Simulation summary

ordered Cd$_{0.25}$Hg$_{0.25}$Zn$_{0.5}$Se$_{0.5}$Te$_{0.5}$ (space group #6), 1 + 1 superlattice; Stillinger-Weber (force field); shear modulus (Hill average): 23.42 GPa; Young's modulus (Hill average): 61.35 GPa; Poisson's ratio (Hill average): 0.310; longitudinal speed of sound in a polycrystal: 3.669 km/s; transverse speed of sound in a polycrystal: 1.925 km/s; elastic Debye temperature: 210.7 K
NbSe2, sheet; rev-vdW-DF2; work function: 5.73 eV
LuScPBi (space group #11), 2 + 2 superlattice; PET-OMat-S (machine-learned potential); energy of formation: -1.07 eV per atom
ordered W$_{0.5}$Mo$_{0.5}$SeS (space group #156), 4 + 4 superlattice; r2SCAN+rVV10; volume: 19.3 Å³ per atom
tetragonal lead titanate; PBE; lattice constant a: 3.842 Å; lattice constant c: 4.760 Å; density: 7.163 g/cm³; mean distance to the nearest neighbour: 1.993 Å; mean distance from Pb to its 4 nearest neighbours: 2.488 Å [experimental value: a = 3.902, c = 4.156 Å (tetragonal perovskite, single crystal, 298 K, neutron diffraction), density = 7.94 g/cm³ (tetragonal, calculated from crystal structure)]
cadmium iodide, 2D form, two layers, turned 180°, I over a deeper I; PBE; electron affinity: 3.91 eV
RuPtNi$_{2}$Ge$_{4}$ (space group #6); MACE-MPA-0 (machine-learned potential); volume: 15.0 Å³ per atom
K$_{2}$PtSeS (space group #59), 2 + 2 superlattice; PBE; energy of formation: -0.93 eV per atom
FeCoPtNi (space group #160); PBE; density of states within about 0.4 eV of the Fermi level: 1.215 states/eV per atom; spin polarisation near the Fermi level: -64.50 %; largest spin moment on one atom: 2.764 μB
face-centered cubic platinum; EAM (force field); volume: 15.1 Å³ per atom [experimental value: volume = 15.09 Å³/atom (diffraction)]
LiCdB$_{2}$ (space group #187), 1 + 1 superlattice; PBEsol (remark: doubtful); lattice constant a: 4.156 Å; mean distance from Li to its 3 nearest neighbours: 2.400 Å
Ni$_{3}$SeS (space group #146), 1 + 1 superlattice; LDA; density of states within about 0.4 eV of the Fermi level: 0.434 states/eV per atom
NbWMo$_{2}$C$_{2}$Si$_{2}$ (space group #156), 1 + 1 superlattice; LDA; density of states within about 0.4 eV of the Fermi level: 0.536 states/eV per atom
ordered CoNiSi$_{1.5}$Ge$_{0.5}$ (space group #6); r2SCAN; density of states within about 0.4 eV of the Fermi level: 0.344 states/eV per atom
ZrTiWN$_{3}$ (space group #156); r2SCAN; volume: 10.5 Å³ per atom
ordered AlSb$_{0.5}$As$_{0.5}$ (space group #115), 1 + 1 superlattice; r2SCAN; volume: 26.1 Å³ per atom
ordered ZnTe$_{0.25}$S$_{0.25}$Se$_{0.5}$ (space group #156), 1 + 1 superlattice; PBE+D3; hole mass (harmonic mean over directions): 0.250 m_e
bismuth telluride, 2D form, two layers, parallel, Te over a deeper Te; PET-OMat-S+D3(BJ) (machine-learned potential); binding energy of the two layers: 0.385 J/m²
ordered Ga$_{0.5}$Al$_{0.5}$As$_{0.5}$P$_{0.5}$ (space group #7), 2 + 2 superlattice; PBEsol; volume: 21.5 Å³ per atom
ordered AlSe$_{0.5}$S$_{0.5}$, 2D form, two layers, turned 180°, Se over S; HSEsol (remark: doubtful); ionization potential: 6.49 eV
tin disulfide, 2D form; PBE+D3(BJ); ionization potential: 6.76 eV
Hf3Zr3C2N2 (space group R3), 1 + 1 superlattice; LDA; volume: 14.0 Å³ per atom
ZrSSe (space group #24); HSE06; calculated band gap: 2.55 eV [experimental value: ZrSSe (P-3m1): band gap = 1.46 eV (single crystal, n-type, approximate)]
SnSe2, sheet, two layers, turned 180°, Se over Se; PET-MAD-S 1.6+D3(BJ) (machine-learned potential); binding energy of the two layers: 0.170 J/m²
WSSe, 2D form, two layers, parallel, S over Se; PBE+D3(BJ); binding energy of the two layers: 0.370 J/m²
AgPb (space group #123), 1 + 1 superlattice; PBEsol; density of states within about 0.4 eV of the Fermi level: 0.350 states/eV per atom; Drude plasma energy (mean over directions): 7.622 eV; Drude plasma energy (in the basal plane): 7.577 eV; Drude plasma energy (along c): 7.714 eV; resistivity times mean free path, ρλ (mean over directions): 10.86 10⁻¹⁶ Ω m²; resistivity times mean free path, ρλ (in the basal plane): 11.06 10⁻¹⁶ Ω m²
In$_{2}$GaSe$_{4}$, 2D form; MACE-MPA-0 (machine-learned potential) (remark: doubtful: it includes the strain energy of another functional's geometry); energy of formation: -0.51 eV per atom
FeBr2, sheet; LDA; net moment: 1.33 μB per atom
MnFeCoNi$_{2}$ (space group #7), 2 + 2 superlattice; r2SCAN; density of states within about 0.4 eV of the Fermi level: 0.780 states/eV per atom; spin polarisation near the Fermi level: -61.87 %; largest spin moment on one atom: 3.486 μB
ordered Hf$_{0.5}$Zr$_{0.5}$Ge$_{0.5}$Si$_{0.5}$O$_{4}$ (space group #3), 2 + 2 superlattice; PBEsol; hole mass (harmonic mean over directions): 1.498 m_e
3C-gallium phosphide; PBE; mean electron mass: 0.32 electron masses [experimental value: electron mass = 0.25 m_e (n-type, cyclotron mass, B along [100], pulsed-field cyclotron resonance)]
CdF2, sheet, two layers, turned 180°, F over F; HSE06; calculated smallest direct gap: 5.656 eV